[r2SCAN meta-GGA] La4B2N5 (No. 12): unscreened plasma frequency = 1.98 eV, rms electron group velocity at EF = 4.54 ×10⁵ m/s, figure of merit ρ0λ = 57.8 ×10⁻¹⁶ Ω m², min. plasma freq. = 1.04 eV, ωp,max = 2.79 eV, resistivity–mean free path product along the best axis = 29.3 ×10⁻¹⁶ Ω m²
[r2SCAN meta-GGA] KCu4As2 (No. 166): unscreened plasma frequency = 4.00 eV, rms electron group velocity at EF = 6.30 ×10⁵ m/s, figure of merit ρ0λ = 21.1 ×10⁻¹⁶ Ω m², min. plasma freq. = 0.41 eV, ωp,max = 4.89 eV, resistivity–mean free path product along the best axis = 14.1 ×10⁻¹⁶ Ω m²
[r2SCAN+rVV10] NiTe2Se2 (No. 12): unscreened plasma frequency = 3.15 eV, rms electron group velocity at EF = 4.69 ×10⁵ m/s, figure of merit ρ0λ = 25.9 ×10⁻¹⁶ Ω m², min. plasma freq. = 2.57 eV, ωp,max = 3.63 eV, resistivity–mean free path product along the best axis = 19.1 ×10⁻¹⁶ Ω m²
[r2SCAN+rVV10] Y3SbS (No. 63): unscreened plasma frequency = 2.29 eV, rms electron group velocity at EF = 3.24 ×10⁵ m/s, figure of merit ρ0λ = 32.5 ×10⁻¹⁶ Ω m², min. plasma freq. = 1.88 eV, ωp,max = 2.86 eV, resistivity–mean free path product along the best axis = 22.5 ×10⁻¹⁶ Ω m²
[r2SCAN meta-GGA] ScRhSi (Pnma): unscreened plasma frequency = 2.68 eV, rms electron group velocity at EF = 3.58 ×10⁵ m/s, figure of merit ρ0λ = 25.4 ×10⁻¹⁶ Ω m², min. plasma freq. = 2.18 eV, ωp,max = 3.16 eV, resistivity–mean free path product along the best axis = 18.6 ×10⁻¹⁶ Ω m²
[r2SCAN meta-GGA] Y2Cr4Si3C3 (No. 15): unscreened plasma frequency = 1.36 eV, rms electron group velocity at EF = 2.32 ×10⁵ m/s, figure of merit ρ0λ = 69.0 ×10⁻¹⁶ Ω m², min. plasma freq. = 0.92 eV, ωp,max = 1.66 eV, resistivity–mean free path product along the best axis = 49.9 ×10⁻¹⁶ Ω m²
[r2SCAN meta-GGA] ordered LaNi2Ge1.5Si0.5 (No. 115): unscreened plasma frequency = 4.21 eV, rms electron group velocity at EF = 4.18 ×10⁵ m/s, figure of merit ρ0λ = 12.3 ×10⁻¹⁶ Ω m², min. plasma freq. = 2.90 eV, ωp,max = 4.74 eV, resistivity–mean free path product along the best axis = 9.78 ×10⁻¹⁶ Ω m²
[r2SCAN+rVV10] K2Hg2Bi (No. 71): unscreened plasma frequency = 4.04 eV, rms electron group velocity at EF = 8.72 ×10⁵ m/s, figure of merit ρ0λ = 29.3 ×10⁻¹⁶ Ω m², min. plasma freq. = 0.45 eV, ωp,max = 5.16 eV, resistivity–mean free path product along the best axis = 19.1 ×10⁻¹⁶ Ω m²
[r2SCAN meta-GGA] CaPt5P2 (No. 71): unscreened plasma frequency = 2.76 eV, rms electron group velocity at EF = 2.99 ×10⁵ m/s, figure of merit ρ0λ = 22.4 ×10⁻¹⁶ Ω m², min. plasma freq. = 2.59 eV, ωp,max = 2.88 eV, resistivity–mean free path product along the best axis = 21.8 ×10⁻¹⁶ Ω m²
[r2SCAN meta-GGA] Sc2Mg2Ag2AuIn (No. 115): unscreened plasma frequency = 4.52 eV, rms electron group velocity at EF = 5.66 ×10⁵ m/s, figure of merit ρ0λ = 14.8 ×10⁻¹⁶ Ω m², min. plasma freq. = 4.22 eV, ωp,max = 4.66 eV, resistivity–mean free path product along the best axis = 13.9 ×10⁻¹⁶ Ω m²
[r2SCAN meta-GGA] Co (cobalt) (No. 191): unscreened plasma frequency = 6.74 eV, rms electron group velocity at EF = 5.14 ×10⁵ m/s, figure of merit ρ0λ = 7.10 ×10⁻¹⁶ Ω m², min. plasma freq. = 6.58 eV, ωp,max = 7.06 eV, resistivity–mean free path product along the best axis = 7.07 ×10⁻¹⁶ Ω m²; vs lab value: Co (P63/mmc): plasma energy 3.97 eV (Drude fit by eye to infrared optical constants), product of resistivity and mean free path 12.2 10⁻¹⁶ Ω m² (film, by Fuchs' model, Fuchs-Sondheimer fit of resistivity against thickness)
[r2SCAN meta-GGA] LiCa2RuO6 (P21/c): unscreened plasma frequency = 1.25 eV, rms electron group velocity at EF = 1.33 ×10⁵ m/s, figure of merit ρ0λ = 45.4 ×10⁻¹⁶ Ω m², min. plasma freq. = 1.12 eV, ωp,max = 1.36 eV, resistivity–mean free path product along the best axis = 41.0 ×10⁻¹⁶ Ω m²
[r2SCAN meta-GGA] Sr2Ni4InAs3 (P-4m2): unscreened plasma frequency = 4.14 eV, rms electron group velocity at EF = 4.16 ×10⁵ m/s, figure of merit ρ0λ = 12.5 ×10⁻¹⁶ Ω m², min. plasma freq. = 3.40 eV, ωp,max = 4.46 eV, resistivity–mean free path product along the best axis = 10.8 ×10⁻¹⁶ Ω m²
[r2SCAN+U] Sr2CuAtO6 (No. 87): unscreened plasma frequency = 0.74 eV, rms electron group velocity at EF = 3.23 ×10⁵ m/s, figure of merit ρ0λ = 315 ×10⁻¹⁶ Ω m², min. plasma freq. = 0.53 eV, ωp,max = 1.04 eV, resistivity–mean free path product along the best axis = 182 ×10⁻¹⁶ Ω m²
[r2SCAN meta-GGA] RhIrCu (P63mc): unscreened plasma frequency = 6.07 eV, rms electron group velocity at EF = 4.85 ×10⁵ m/s, figure of merit ρ0λ = 7.03 ×10⁻¹⁶ Ω m², min. plasma freq. = 5.20 eV, ωp,max = 6.46 eV, resistivity–mean free path product along the best axis = 6.42 ×10⁻¹⁶ Ω m²
[r2SCAN meta-GGA] CaPt2InGe (No. 129): unscreened plasma frequency = 5.12 eV, rms electron group velocity at EF = 6.48 ×10⁵ m/s, figure of merit ρ0λ = 12.5 ×10⁻¹⁶ Ω m², min. plasma freq. = 4.41 eV, ωp,max = 5.44 eV, resistivity–mean free path product along the best axis = 10.5 ×10⁻¹⁶ Ω m²
[r2SCAN meta-GGA] Pd5Te (No. 12): unscreened plasma frequency = 4.45 eV, rms electron group velocity at EF = 4.25 ×10⁵ m/s, figure of merit ρ0λ = 12.0 ×10⁻¹⁶ Ω m², min. plasma freq. = 3.67 eV, ωp,max = 5.04 eV, resistivity–mean free path product along the best axis = 10.7 ×10⁻¹⁶ Ω m²
[r2SCAN meta-GGA] YPdAuZn (No. 160): unscreened plasma frequency = 5.78 eV, rms electron group velocity at EF = 6.92 ×10⁵ m/s, figure of merit ρ0λ = 11.3 ×10⁻¹⁶ Ω m², min. plasma freq. = 3.97 eV, ωp,max = 6.50 eV, resistivity–mean free path product along the best axis = 9.32 ×10⁻¹⁶ Ω m²
[r2SCAN meta-GGA] ScPSe (No. 62): unscreened plasma frequency = 0.47 eV, rms electron group velocity at EF = 2.10 ×10⁵ m/s, figure of merit ρ0λ = 500 ×10⁻¹⁶ Ω m², min. plasma freq. = 0.30 eV, ωp,max = 0.55 eV, resistivity–mean free path product along the best axis = 385 ×10⁻¹⁶ Ω m²
[r2SCAN meta-GGA] La2Pd3GaAs4 (No. 115): unscreened plasma frequency = 3.39 eV, rms electron group velocity at EF = 4.25 ×10⁵ m/s, figure of merit ρ0λ = 20.4 ×10⁻¹⁶ Ω m², min. plasma freq. = 2.14 eV, ωp,max = 3.87 eV, resistivity–mean free path product along the best axis = 16.2 ×10⁻¹⁶ Ω m²
[r2SCAN meta-GGA] Nb5B2S2 (Cmce): unscreened plasma frequency = 3.41 eV, rms electron group velocity at EF = 3.57 ×10⁵ m/s, figure of merit ρ0λ = 17.0 ×10⁻¹⁶ Ω m², min. plasma freq. = 2.51 eV, ωp,max = 4.03 eV, resistivity–mean free path product along the best axis = 12.8 ×10⁻¹⁶ Ω m²
[r2SCAN meta-GGA] Ti2PdCu3Al2 (P-4m2): unscreened plasma frequency = 3.53 eV, rms electron group velocity at EF = 4.77 ×10⁵ m/s, figure of merit ρ0λ = 19.2 ×10⁻¹⁶ Ω m², min. plasma freq. = 3.42 eV, ωp,max = 3.58 eV, resistivity–mean free path product along the best axis = 18.3 ×10⁻¹⁶ Ω m²
[r2SCAN meta-GGA] La3Fe7B2 (R-3m): unscreened plasma frequency = 1.56 eV, rms electron group velocity at EF = 1.62 ×10⁵ m/s, figure of merit ρ0λ = 35.6 ×10⁻¹⁶ Ω m², min. plasma freq. = 1.49 eV, ωp,max = 1.70 eV, resistivity–mean free path product along the best axis = 34.1 ×10⁻¹⁶ Ω m²
[r2SCAN meta-GGA] LaMgPt2 (No. 166): unscreened plasma frequency = 4.28 eV, rms electron group velocity at EF = 6.97 ×10⁵ m/s, figure of merit ρ0λ = 19.8 ×10⁻¹⁶ Ω m², min. plasma freq. = 3.40 eV, ωp,max = 4.66 eV, resistivity–mean free path product along the best axis = 16.9 ×10⁻¹⁶ Ω m²
[r2SCAN meta-GGA] Pd3Pt4Ge (No. 139): unscreened plasma frequency = 3.51 eV, rms electron group velocity at EF = 2.51 ×10⁵ m/s, figure of merit ρ0λ = 12.1 ×10⁻¹⁶ Ω m², min. plasma freq. = 2.60 eV, ωp,max = 3.89 eV, resistivity–mean free path product along the best axis = 9.86 ×10⁻¹⁶ Ω m²
[r2SCAN+rVV10] BaAgBi3 (No. 31): unscreened plasma frequency = 2.93 eV, rms electron group velocity at EF = 4.96 ×10⁵ m/s, figure of merit ρ0λ = 30.8 ×10⁻¹⁶ Ω m², min. plasma freq. = 2.71 eV, ωp,max = 3.19 eV, resistivity–mean free path product along the best axis = 25.5 ×10⁻¹⁶ Ω m²
[r2SCAN meta-GGA] AgPdSe4 (No. 13): unscreened plasma frequency = 2.50 eV, rms electron group velocity at EF = 2.69 ×10⁵ m/s, figure of merit ρ0λ = 23.8 ×10⁻¹⁶ Ω m², min. plasma freq. = 2.18 eV, ωp,max = 2.81 eV, resistivity–mean free path product along the best axis = 20.7 ×10⁻¹⁶ Ω m²
[r2SCAN meta-GGA] SrPd3P2 (No. 12): unscreened plasma frequency = 3.19 eV, rms electron group velocity at EF = 3.98 ×10⁵ m/s, figure of merit ρ0λ = 20.5 ×10⁻¹⁶ Ω m², min. plasma freq. = 2.75 eV, ωp,max = 3.86 eV, resistivity–mean free path product along the best axis = 15.2 ×10⁻¹⁶ Ω m²
[r2SCAN meta-GGA] NiPtCuAl (F-43m): unscreened plasma frequency = 6.38 eV, rms electron group velocity at EF = 6.30 ×10⁵ m/s, figure of merit ρ0λ = 8.81 ×10⁻¹⁶ Ω m², spin polarization of the current = 24 %
[r2SCAN meta-GGA] Nb2VIr (No. 40): unscreened plasma frequency = 3.90 eV, rms electron group velocity at EF = 4.12 ×10⁵ m/s, figure of merit ρ0λ = 14.1 ×10⁻¹⁶ Ω m², min. plasma freq. = 3.85 eV, ωp,max = 3.99 eV, resistivity–mean free path product along the best axis = 13.6 ×10⁻¹⁶ Ω m²
[r2SCAN meta-GGA] ordered BaPt3Sb0.5P0.5 (No. 12): unscreened plasma frequency = 3.44 eV, rms electron group velocity at EF = 5.25 ×10⁵ m/s, figure of merit ρ0λ = 23.1 ×10⁻¹⁶ Ω m², min. plasma freq. = 3.19 eV, ωp,max = 3.57 eV, resistivity–mean free path product along the best axis = 21.8 ×10⁻¹⁶ Ω m²
[r2SCAN meta-GGA] YScPd6 (No. 123): unscreened plasma frequency = 4.47 eV, rms electron group velocity at EF = 5.08 ×10⁵ m/s, figure of merit ρ0λ = 14.9 ×10⁻¹⁶ Ω m², min. plasma freq. = 4.40 eV, ωp,max = 4.61 eV, resistivity–mean free path product along the best axis = 14.2 ×10⁻¹⁶ Ω m²